First-principles data

Formula  Symmetry  System  Functional  V/N [Å3/atom]  experimental value
chalcopyrite CuInSe2  -  at 4 GPa  MS0  23  CuInSe2 (I-42d) at ambient pressure: volume = 24.30 Å³/atom (293 K, diffraction)
Sr5CaAg4Zn2  C2/m, No. 12  -  SevenNet-0 (machine-learned potential)  30  -
ordered ZrS1.5Te0.5  P3m1, No. 156  -  rVV10  25  -
CdB2PbO6  R-3, No. 148  +2.4% biaxial strain in the (10-10) plane  PBEsol  12  -
Cd2CuZnO4  P-42m, No. 111  -  PBEsol  13  -
BaMgOPo  P63mc, No. 186  +3% biaxial strain in the (0001) plane  r2SCAN+D4  29  -
ordered Hf0.5Ti0.5N  P-3m1, No. 164  -  r²SCAN  11  -
Pd3In  Pm-3m, No. 221  +0.8% uniaxial strain along [110]  HSE06  16  -